Simulation summary

| formula | symmetry | system | theory | remark | magnetic moment per atom [Bohr magnetons per atom] | experiment |
|---|---|---|---|---|---|---|
| BiVS4 | P2/m | - | LDA | - | 0.00 | - |
| MoFe2B4 | Immm | - | r2SCAN | - | 0.29 | - |
| Ti3Ta2Co4Cu | P4mm | on the lattice of Ti3Ta2Ru4Cu | RPBE | - | 0.45 | - |
| CoZnSiO4 | Imma | +1% biaxial strain in the (100) plane | PBEsol | - | 0.00 | - |
| HfNbV2O8 | C2/m | +1.2% biaxial strain in the (100) plane | PBE | - | 0.25 | - |
| Mn2FePtZn4 | Pmmm | +2% uniaxial strain along [100] | PBE | - | 1.05 | - |
| Rb2MnTe2 | Ibam | -2.25% biaxial strain in the (001) plane | PBEsol+U | - | 1.00 | - |
| MoVTe4 | P-6m2 | -1.5% biaxial strain in the (0001) plane | PBEsol | - | 0.14 | - |
| Co2PbSb3O8 | Ama2 | - | PBE+U | - | 0.00 | - |
| cubic double perovskite Ba2CaOsO6 | - | at 3 GPa | RPBE | - | 0.19 | - |
| NiPS3 | C2/m | +1% biaxial strain in the (001) plane | vdW-DF-cx | - | 0.00 | - |
| Ta4FeS8 | F-43m | - | WC | - | 0.32 | - |
| NiFe | Pm-3m | - | PBEsol | - | 1.73 | Fe0.5Ni0.5 (alloy, Fm-3m): saturation moment per atom = 1.69 μB (experimental value quoted from Swartzendruber et al.) |
| FeNbO2Se2 | Cmmm | - | PBEsol | not the ground state | 0.62 | - |
| BaRuO2S | P4/mmm | - | PBEsol | doubtful | 0.35 | - |
| Fe2NiB | Pnma | - | PBE | - | 1.07 | - |